Computed values

## cesium dysprosium cadmium selenide CsDyCdSe$_{3}$ [Cmcm]
revPBE+D3 results
volume per atom: 30.7 Å^3/atom
measured: volume 31.00 Å³/atom (153 K, diffraction)

## CrOCl [Pmmn]
r²SCAN results
B$_{0}$: 37 GPa
measured: bulk modulus 29 GPa (orthorhombic FeOCl-type layered ambient phase, single crystal, single-crystal x-ray diffraction in diamond anvil cell)

## cubic spinel ZnGa$_{2}$O$_{4}$
HSE06+D3 results
low-frequency dielectric constant: 10.0
measured: static permittivity 9.8 (spinel, at 9 GHz, depends on ceramic density)

## indium selenide In$_{4}$Se$_{3}$ [Pnnm]
rev-vdW-DF2 results
cell parameter a: 12.414 angstrom
unit-cell parameter b: 15.318 angstrom
unit cell dimension c: 4.148 angstrom
measured: a = 15.29, b = 12.307, c = 4.081 Å (orthorhombic layered, powder XRD, on the paper's own axes)

## CrS [C2/c]
vdW-DF-cx results
μ$_{spin}$(Cr): 2.30 μB
measured: ordered moment 3.4 μB (for Cr, 77 K)

## Ag2WO4 [Pnn2]
HSE06+D3 results
highest Γ-point phonon frequency including LO-TO splitting: 938 cm-1

## thorium silicide Th$_{3}$Si$_{2}$ [P4/mbm]
r²SCAN results
volume per atom: 25.7 Å^3/atom
measured: volume 25.50 Å³/atom (diffraction)

## M-fergusonite SmNbO$_{4}$
revPBE results
low-frequency dielectric constant: 17.4
measured: static permittivity 18.8 (ceramic, microwave frequency (GHz))

## Gd$_{4}$GaSbS$_{9}$ [Aea2]
LAK results
cell parameter a: 13.758 angstrom
unit-cell parameter b: 14.219 angstrom
unit cell dimension c: 14.431 angstrom
measured: a = 13.573, b = 13.896, c = 14.098 Å (293 K, diffraction, on the paper's own axes)

## LiMgVO4 [Cmcm]
HSEsol results
high-frequency dielectric constant ε$_{∞}$: 3.30

## iridium antimonide IrSb$_{3}$ [Im$\bar{3}$]
HSE results
volume per atom: 24.9 Å^3/atom
measured: volume 24.73 Å³/atom (diffraction)

## K$_{2}$Si$_{2}$O$_{5}$ [Cc]
BEEF-vdW results
calculated minimum direct energy gap: 4.38 eV